DFT results

Task: estimate the LAK on r²SCAN geometries result for an O atom (neighbours Zn at 1.88 Å (which has 3 O), In at 2.06 Å (4 O), In at 2.13 Å (6 O); 2.95 Å from the defect) at an O vacancy (charge +1; the missing O was bonded to 1 In, 1 Ga and 1 Zn; nearest metals Zn at 1.8 Å, In at 1.9 Å, Ga at 2.4 Å, Zn at 3.0 Å and In at 3.3 Å) in amorphous 2:1:2 indium-gallium-zinc oxide (remark: not checked against measurements; a learned potential made the glass; this form is never the stable one in HSE06).
Answer: isotropic ¹⁷O hyperfine constant a_iso -68.0 MHz, ¹⁷O hyperfine principal value (smallest in magnitude) -50.0 MHz, oxygen-17 principal hyperfine parameter A of intermediate magnitude -51.0 MHz and ¹⁷O hyperfine coupling Azz (largest-magnitude principal value) -102 MHz

Task: estimate the rev-vdW-DF2 result for Mo(CH3C(CH2)(CH3)N)((CH3)3CN)Cl2 adsorbed on Mo(110) (remark: this method missed its lab check).
Answer: formation energy relative to Mo(s), CH₄(g), NH₃(g), HCl(g) and H₂(g) -0.26 eV

Q: What does DFT-r2SCAN give for a C–C defect pair (C_N–C_Si) in beta-silicon nitride (charge +2, C1 but nearly Cs symmetry, atom: the defect's C with the longer distance to its nearest N, with 1 N, 1 C and 1 Si as neighbours)?
A: The on-site IFC along the stiffest principal axis (rest of the lattice fixed) is 43.0 eV/Å², the second-largest eigenvalue of the single-atom Hessian (all other atoms frozen) is 28.8 eV/Å² and the on-site force constant along the softest direction (all other atoms fixed) is 10.6 eV/Å².

Q: What does RPBE give for hexagonal BaAu₂ (P6/mmm, #191)?
A: The lattice parameter a is 4.948 Å and the unit-cell parameter c is 4.323 Å.
As measured, it has a = 4.804, c = 4.119 Å (diffraction).

Q: What does B3LYP-D4/C-PCM give for the first intermediate in the aqueous cleavage of the Si-O bond of Si(OSiH3)(CH3)2-OSiH3 (a cluster model of a low-k organosilicate) by water (3 further explicit waters, in pure water, associative path; at this point: adduct)?
A: The d(Si–O) for the bond to the leaving group is 1.812 Å.

Q: What does transition-state theory on optB88-vdW//r²SCAN+rVV10 give for the reaction O-H* + HfI4 → O-HfI3* + HI at a full inhibitor layer of trimethoxy(propyl)silane (bound by Si(nPr)(OMe)3 + H* → SiC5H13O2* + CH4O; 2.5 per nm²) on a-HfO₂ with a surface OH coverage of 6.7 per nm² (A = 1.19 nm², P = 10 Pa) (remark: not checked against measurements; an unconfirmed saddle; one patch of a glass that a learned potential made; with estimated vibrations)?
A: The kB T² d ln k/dT for the reaction from the adsorbed state at 250 °C is 1.06 eV, the log10 of the forward rate constant from the adsorbed state (s⁻¹) at 250 °C is 1.9, the log10(k_rev/s⁻¹) at 250 °C is 1.0 and the log10 of the probability of reaction per gas-surface collision at 250 °C is -9.8.

Q: What does RPBE//rev-vdW-DF2 give for the reaction Ir(CH2CHCH2)3* → Ir(CH2CHCH2)2(CH2CCH2)* + H* on Ir(211) (remark: this method puts whole depositions too far uphill)?
A: The ΔEr (each adsorbed species calculated separately) is -0.82 eV.

Q: What does r²SCAN+rVV10 with HSE06 band edges give for S on P's site in In4AsP3 (P-43m) (an ordered alloy, with the pure elements as reservoirs) (remark: not checked against measurements)?
A: The energy of defect formation with the Fermi level at the gap centre is -0.81 eV and the stable charge state q at midgap EF is 1 e.

Task: estimate the DD-RSH-CAM result for Pt substituting for In (Pt_In) in bixbyite indium oxide (Ia3̄, #206) (8a site, CN = 6 (O), d_avg = 2.18 Å) (remark: this charge state isn't settled).
Answer: d_min(Pt–O), q = +3 1.96 Å, off-centre displacement of the Pt atom at charge +3 0.11 Å, d_min(Pt–O), q = +1 2.02 Å and off-centre displacement of the Pt atom at charge +1 0.01 Å

Q: What does DFT (LDA) give for nonpolar layered hexagonal AlN in which the layers are held flat and scandium substitutes for 50% of all cations while occupying only alternate basal layers (Al₂₄Sc₂₄N₄₈ cell at its equilibrium lattice parameters) (remark: not checked against measurements)?
A: The energy referenced to the wurtzite polymorph is 24.0 meV per formula unit.

Task: estimate the PBE0-D3(BJ) result for the gas-phase reaction IrI3 → IrI2 + I (remark: not checked against measurements; a ground state's spin is unsure; spin-orbit coupling is treated only roughly).
Answer: bond dissociation energy at 298 K (as an enthalpy) 170.3 kJ/mol and ΔS(298 K, 1 bar) for the reaction 105 J/(mol K)

Q: What does r²SCAN+rVV10 give for the reaction SiH4(g) + Cl* → H* + SiH3Cl(g) (exchange with a surface group; the two bonds swap partners) at a surface Ge atom next to Si on Cl-covered Si(001)-2×1 (2.36 nm² cell) (remark: not checked against measurements; other bonds change too)?
A: The reaction energy after desorption of the gaseous product, relative to the separated reactants is -0.25 eV and the product-complex energy relative to the separated reactants (products adsorbed, not yet desorbed) is -0.15 eV.